Within WC, FePb2TaO6 [Fm-3m] (+2% biaxial strain in the (111) plane, other dimensions held) (remark: doubtful) is found to have a magnetization M of 0.50 μ_B/atom.
TaW3S5Se3 [P3m1, #156] was studied in rev-vdW-DF2, where its D_calc equals 8.114 g cm⁻³, its mean nearest-neighbour distance equals 2.475 Å, its cell length a equals 3.254 Å, its lattice constant c equals 25.21 Å and its mean distance d_avg of the 6 nearest atoms from the Ta site equals 2.514 Å.
A freestanding sheet of Ti2Te3S was studied in DFT-PBEsol, where its mean nearest-neighbour distance equals 2.572 Å, its thickness t measured between outermost atomic centres equals 3.802 Å, its cell length a equals 3.385 Å, its lattice constant b equals 6.261 Å and its mean distance d_avg of the 6 nearest atoms from the Ti site equals 2.682 Å.
Within mBJ, HgCd2SeTe2 [P3m1, #156] (+1.5% biaxial strain in the (0001) plane, other dimensions held) is found to have a calculated band gap of 0.52 eV.
KHgH2S2 [P-4m2] (at 8 GPa) was studied in PET-OMat-S (machine-learned potential), where its average volume per atom equals 16.6 Å3/atom.
Within PET-MAD-S 1.6+D3(BJ) (machine-learned potential), CaF2 [Fm-3m] is found to have an average volume per atom of 13.4 Å3/atom. Experimentally, it has a volume of 13.59 Å³/atom (298 K, diffraction).
Within DFT-HSE06, VZrF6 [I4/mmm, #139] is found to have a largest on-site spin moment of 2.211 μB.
Within DFT-PBE, PbGe4SiN8 [C2/m, #12] (remark: doubtful) is found to have a harmonic average of the effective mass of holes over crystal directions of 0.762 m₀.